{"compound": "SnAgGe", "space_group": "F-43m, cubic", "method": "DFT-r2SCAN", "cell volume per atom [Å³ per atom]": 22.9}
{"compound": "ZrNb2C2", "space_group": "Immm, orthorhombic", "method": "DFT-PBEsol", "room-temperature resistivity [μΩ cm]": 16.5}
{"compound": "ordered RbGaBr2.5Cl0.5", "space_group": "P1, triclinic", "method": "DFT-r2SCAN", "mean nearest-neighbour distance of Br [Å]": 2.394}
{"compound": "NiPd5", "space_group": "Cmmm", "method": "DFT-r2SCAN", "D(E) averaged from about 0.2 eV below to about 0.2 eV above EF [states/eV per atom]": 1.220, "degree of spin polarisation around EF [%]": -61.33, "largest on-site spin moment [μB]": 1.126}
{"compound": "NbWMoO9", "space_group": "P3m1", "method": "PET-OMat-S (machine-learned potential)", "compression modulus [GPa]": 143}
{"compound": "SrPt2Zn3", "space_group": "P6/mmm", "method": "PET-MAD-S 1.6 (machine-learned potential)", "cell volume per atom [Å³ per atom]": 18.5}
{"compound": "Rb2Na2Mg3ZnAs4", "space_group": "Fmm2", "method": "DFT-HSE06", "theoretical bandgap energy [eV]": 1.24}
{"compound": "ordered GaP0.4As0.6", "space_group": "C2, monoclinic", "method": "DFT-HSE06", "theoretical bandgap energy [eV]": 1.93, "expt.": "GaP0.4As0.6 (alloy, F-43m): band gap = 1.91 eV (300 K)"}
{"compound": "Ba2Mg2Bi2O", "space_group": "P63/mmc, hexagonal", "method": "TASK", "orientationally averaged effective hole mass (harmonic average) [m0]": 0.255}
{"compound": "ilmenite CdSnO3", "space_group": "R-3", "method": "r2SCAN+rVV10", "cell volume per atom [Å³ per atom]": 12.9}
{"compound": "TlRhF6", "space_group": "R-3, rhombohedral", "method": "DFT-r2SCAN", "ε(0)": 7.4}
{"compound": "ordered ZrVAl0.75Ga0.25", "space_group": "Amm2, orthorhombic", "method": "PBEsol+DMFT", "long-time d-shell moment in the paramagnet (maximum over sites) [μB]": 0.393, "maximum instantaneous local moment of a d shell [μB]": 1.955, "m*/m_band": 1.234}
{"compound": "RuPdP", "space_group": "P4/nmm, tetragonal", "method": "DFT-HSE06", "theoretical bandgap energy [eV]": 0.00}
{"compound": "Ga3Al3As4Sb2", "space_group": "Cm", "method": "DFT-r2SCAN", "density [g/cm³]": 4.634, "avg. NN distance rNN [Å]": 2.490, "cell length a [Å]": 15.33, "cell parameter along the b axis [Å]": 4.118, "lattice parameter c [Å]": 9.841, "∠(a, c) of the conventional cell [degrees]": 106.0}
{"compound": "Be4SO3", "space_group": "P-43m, cubic", "method": "DFT-PBEsol", "me* [m0]": 0.45}
{"compound": "BaAl2O4", "space_group": "P6322", "method": "MACE-MPA-0 (machine-learned potential)", "remark": "without LO-TO splitting", "highest-frequency Γ mode without LO–TO splitting [cm-1]": 939}